Computed values

eta2-CuAl, (100) in-plane biaxial strain of +2.4% | EAM (force field) | average volume per atom: 14 Å³ per atom; vs measured: unstrained CuAl (C2/m): volume 14.03 Å³/atom (diffraction)
ordered In0.5Ga0.5AlSe3 in No. 146 | SevenNet-l3i5 (machine-learned potential) | average volume per atom: 23 Å³ per atom
In8NiCuMn2 in No. 89 | PBE | average volume per atom: 20 Å³ per atom
Ag2AuIr in No. 25 | PBEsol | average volume per atom: 16 Å³ per atom
monoclinic GaAlO3 in C2/m | PET-OMAD-S+D3(BJ) (machine-learned potential) | average volume per atom: 10 Å³ per atom
Mg3Zn5O8 in Cm, -0.75% biaxial strain in the (100) plane | rigid-ion Morse (force field) | average volume per atom: 12 Å³ per atom
K3Cl2Br in No. 187 | PBE | average volume per atom: 34 Å³ per atom
SnGeSe2 in Pmc21 | rev-vdW-DF2 | average volume per atom: 25 Å³ per atom
BeCdSeTe in No. 25 | LDA | average volume per atom: 24 Å³ per atom
zinc-blende InP in F-43m, +2.4% biaxial strain in the (110) plane | Vashishta (force field) | average volume per atom: 26 Å³ per atom; vs measured: unstrained InP (F-43m): volume 25.27 Å³/atom (diffraction)
HgZnTe2 in P-4m2 | PBE | average volume per atom: 33 Å³ per atom
ordered Mg0.5Hg0.25Zn0.25Te in No. 8 | PET-OMat-S (machine-learned potential) | average volume per atom: 34 Å³ per atom